* ordered PbHf0.5Ti0.5O3 in P4mm, -0.8% biaxial strain in the (001) plane: DFT (PBE) cell volume per atom 14 Å³/atom
* LiInO2 in P-6m2: DFT (PBE) cell volume per atom 13 Å³/atom
* Mn2GaB in Pmn21: DFT (PBEsol) cell volume per atom 11 Å³/atom
* In3Ag5O4 in C2/m: DFT (PBEsol) cell volume per atom 18 Å³/atom
* MoFeB in Fmmm, +3% biaxial strain in the (001) plane: DFT (PBE) cell volume per atom 11 Å³/atom
* ordered Mg0.2Zn0.8S0.6Se0.4 in R3m: DFT (PBE) cell volume per atom 22 Å³/atom
* ordered Si0.5Ge0.25Sn0.25 in P3m1, -0.75% uniaxial strain along [1-100]: DFT (PBEsol) cell volume per atom 24 Å³/atom
* VSi in Cmmm: DFT (PBE) cell volume per atom 13 Å³/atom
* MgCu2S2Se in P3m1: SevenNet-0 (machine-learned potential) cell volume per atom 20 Å³/atom
* Pt6TiSi2 in P-6, -3% biaxial strain in the (0001) plane: DFT (r2SCAN) cell volume per atom 15 Å³/atom
* ThPd2Si2 in I4/mmm: DFT (r2SCAN) cell volume per atom 18 Å³/atom
* Li2ZrF6 in P-31m, +1% biaxial strain in the (0001) plane: DFT (PBEsol) cell volume per atom 11 Å³/atom [experiment: unstrained Li2ZrF6 (P-31m): volume = 11.12 Å³/atom (diffraction)]
* Ga3AlSb4 in Pmm2, +1.5% uniaxial strain along [010]: DFT (PBEsol) cell volume per atom 29 Å³/atom
* Sn2BiTaO6 in Amm2: DFT (r2SCAN) cell volume per atom 16 Å³/atom
* TaZn2 in Cmmm: DFT (PBEsol) cell volume per atom 15 Å³/atom
* ordered CdS0.5Te0.5 in P3m1: PET-OMAD-S (machine-learned potential) cell volume per atom 29 Å³/atom
* ordered Mg0.5Cd0.25Zn0.25S in Cm: PBEsol+D3(BJ) cell volume per atom 22 Å³/atom
* La2FeAlO6 in P4/mmm, at 12 GPa: DFT (PBE) cell volume per atom 11 Å³/atom
* Si4C in Imma: DFT-LDA cell volume per atom 16 Å³/atom
* ordered In0.5Al0.5P0.5Sb0.5 in P3m1: DFT-LDA cell volume per atom 26 Å³/atom
* Ca2LuVO6 in P21/c: PBE+U cell volume per atom 12 Å³/atom
* ordered In0.75Ga0.25Te in P3m1, +2% biaxial strain in the (0001) plane: DFT-LDA cell volume per atom 34 Å³/atom
* Y2Fe2O3S3 in P-4m2: DFT (PBEsol) cell volume per atom 15 Å³/atom
* Mn2SbPSe6 in R3: rVV10 cell volume per atom 24 Å³/atom
* AuBr in F-43m: RPBE+D3 cell volume per atom 30 Å³/atom [experiment: AuBr (I41/amd): volume = 27.85 Å³/atom (diffraction)]
* Ca2Mn2SbAs2 in C2/m: DFT (PBE) cell volume per atom 23 Å³/atom
* Fe3Ni4 in C2/m: EAM (force field) cell volume per atom 11 Å³/atom
* α-LiAlO2, -0.5% uniaxial strain along [0001]: rigid-ion Morse (force field) cell volume per atom 8 Å³/atom [experiment: unstrained LiAlO2 (P41212): volume = 10.52 Å³/atom (diffraction)]
* K2OsF5Br in I4mm: DFT (PBE) cell volume per atom 21 Å³/atom
* LuBa2Cu3O6 in P4/mmm, -2% biaxial strain in the (110) plane: DFT (r2SCAN) cell volume per atom 14 Å³/atom [experiment: unstrained LuBa2Cu3O6 (P4/mmm): volume = 14.55 Å³/atom (diffraction)]
* elpasolite Cs2LiYCl6 in Fm-3m: DFT (PBE) cell volume per atom 30 Å³/atom [experiment: volume = 28.82 Å³/atom (diffraction)]
* ordered WSi0.5Ge1.5 in Amm2: RPBE cell volume per atom 15 Å³/atom